Simulation summary

Calculations on LiRbTeBr<sub>4</sub>Cl<sub>2</sub> in C2 with DFT-PBEsol yield a computed bandgap of 2.6 eV.
Calculations on C<sub>6</sub>Cl<sub>4</sub>O<sub>2</sub> in P2<sub>1</sub>/c (under biaxial strain of -1.5% in the (001) plane) with GAM (remark: doubtful) yield a directional harmonic mean hole mass ⟨1/m<sub>h</sub>*⟩⁻¹ of 2.935 m0.
With DFT-r2SCAN, we obtain for ordered Hf<sub>0.2</sub>Ti<sub>0.8</sub>N in I4/mmm (+1.5% uniaxial deformation along [110]) a computed bandgap of 0.0 eV.
With DFT-r2SCAN, we obtain for Cu<sub>4</sub>BeS<sub>5</sub> in R3m (under biaxial strain of +1% in the (11-20) plane) a computed bandgap of 0.0 eV.
Calculations on PuTe in Pm-3m with DFT-HSE06 yield a volume of 29 A^3/atom. When PuTe (Fm-3m) is measured, the volume is 29.55 Å³/atom (diffraction).
Calculations on Ni<sub>3</sub>Na<sub>2</sub>O<sub>4</sub> in Immm with DFT-r2SCAN (remark: doubtful) yield a conduction-band effective mass of 3.33 m0.
Calculations on cubic double perovskite strontium aluminum niobate (+3.6% uniaxial deformation along [111]) with DFT-HSE06 yield a computed minimum direct band gap of 4.451 eV, a strain energy per atom of 14.18 meV atom⁻¹ and a uniaxial stress (+ tensile, − compressive) of 10.63 GPa.
Calculations on PbRuBa<sub>2</sub>S<sub>6</sub> in P4/mmm (2 GPa) with DFT-r2SCAN yield a magnetic moment of 0.3 μB/atom.
With DFT-PBEsol, we obtain for SrPt2P2 in I4/mmm a volume of 17 A^3/atom.
Calculations on GeCO4 in I-4 with MACE-MPA-0 (machine-learned potential) yield a formation enthalpy of -1.4 eV per atom.
With DFT-r2SCAN, we obtain for Ni<sub>4</sub>Pd<sub>5</sub> in Immm (spins antiparallel between neighbouring (100) planes) a volume of 13 A^3/atom.
With rev-vdW-DF2, we obtain for carbon diselenide (CSe<sub>2</sub>) in Pbcn (remark: doubtful) a conduction-band effective mass of 1.06 m0.